formula & symmetry & system & theory & remark & valence band maximum below the vacuum level [eV] & observed \\
\hline
orthorhombic InGa$_{2}$PSb$_{2}$ & #44 & (010) facet, 8.6 Å thick & LAK & - & 4.56 & - \\
rock salt PbTe & #225 & (001) facet, 13.1 Å thick & HSE06@PBE & - & 4.90 & PbTe (Fm-3m): ionisation energy = 4.9 eV (photoemission threshold) \\
InCu3O2 & R-3m & (0001) surface, 9.8 Å film & PBE+D3(BJ) & - & 4.52 & - \\
CdSn5O6 & Pmm2 & sheet, 2 layers & LDA & doubtful & 3.82 & - \\
PbFCl & P63/mmc & (11-20) surface, 6.4 Å film & LDA & - & 6.26 & - \\
Hf$_{2}$ZrS$_{3}$Se$_{3}$ & - & neutral zirconium antisite on the hafnium site (next to 2 S and 4 Se) in a sheet, 27-atom host supercell & PBE0@PBE & - & 6.65 & - \\
rhombohedral Mo$_{4}$Se$_{7}$S & #160 & two-dimensional structure, 1 monolayer & r2SCAN+D3(BJ) & doubtful & 5.53 & - \\
tetradymite-type Sb$_{2}$SeTe$_{2}$ & - & two-dimensional structure, number of layers: 2 & r2SCAN+D3(BJ) & - & 4.80 & - \\
hexagonal BN & #187 & two-dimensional structure, 1 monolayer & LDA & - & 6.14 & - \\
TiSn2S6 & C2/m & sheet, 1 layer & PBE+D3(BJ) & - & 6.37 & - \\
trigonal Ga$_{3}$P$_{2}$Sb & #156 & (11$\bar{2}$0) facet, 6.0 Å thick & PBEsol & - & 5.11 & - \\
WSSe & P-3m1 & sheet, 2 layers & HSEsol & - & 6.09 & - \\
trigonal MoSeTe & #156 & two-dimensional structure, 1 monolayer & LDA & doubtful & 5.61 & - \\
trigonal In$_{3}$NP$_{2}$ & #156 & (11$\bar{2}$0) facet, 3.9 Å thick & r2SCAN & - & 5.65 & - \\
CdZnSSe & Pmc21 & (010) surface, 21.1 Å film & PBEsol+D3(BJ) & - & 5.64 & - \\
hexagonal KCaCO$_{3}$F & #187 & (11$\bar{2}$0) facet, 7.7 Å thick & r2SCAN & - & 5.97 & - \\
orthorhombic Si$_{3}$GeSn$_{2}$ & #44 & (100) facet, slab thickness 8.2 Å, H-passivated & PBE & - & 4.51 & - \\
SnSeS & - & two-dimensional structure & PBE+D3(BJ) & doubtful & 6.21 & - \\
hexagonal InGaO$_{3}$ & - & (10$\bar{1}$0) facet, 11.5 Å thick & PBEsol & - & 6.04 & - \\
trigonal MgZn$_{2}$S$_{2}$Se & #156 & (11$\bar{2}$0) facet, 5.9 Å thick & HSE06@PBE & - & 6.76 & - \\
orthorhombic ZrGeTe$_{4}$ & #36 & (110) facet, 11.5 Å thick & PBE & - & 4.72 & - \\
trigonal Al$_{2}$AsP & #156 & (11$\bar{2}$0) facet, 7.8 Å thick & PBE & - & 5.77 & - \\
InS & P63/mmc & sheet, 3 layers & PBEsol & - & 5.99 & - \\
orthorhombic Sc$_{4}$InN$_{5}$ & #71 & (010) facet, 6.8 Å thick & PBEsol & - & 3.87 & - \\
monoclinic BiSbTe$_{3}$ & #12 & two-dimensional structure, 1 monolayer & PBE+D3(BJ) & - & 5.11 & - \\
tetragonal YTaO$_{4}$ & #119 & (100) facet, 8.0 Å thick & revPBE & - & 6.21 & - \\
WMoS2Se2 & Pm & sheet, 2 layers & PBE+D3(BJ) & doubtful & 4.50 & - \\
TiO$_{2}$(B) & - & (100) facet, 11.7 Å thick & HSE06 & - & 8.56 & TiO2 (phase not stated): ionisation energy = 7.3 eV \\
α-GeSe & #62 & two-dimensional structure, number of layers: 3 & HSE06@PBE & - & 4.82 & GeSe (orthorhombic (GeS-type, Pnma)): ionisation energy = 5.47 eV (photoemission) \\
Al3GaSe4 & - & sheet & PBE & doubtful & 5.67 & - \\
Bi2Sb2SeSTe4 & Cm & sheet, 2 layers & LDA & doubtful & 5.85 & - \\
trigonal ScCu$_{2}$GaO$_{4}$ & #164 & (11$\bar{2}$0) facet, 4.6 Å thick & PBEsol & - & 4.37 & - \\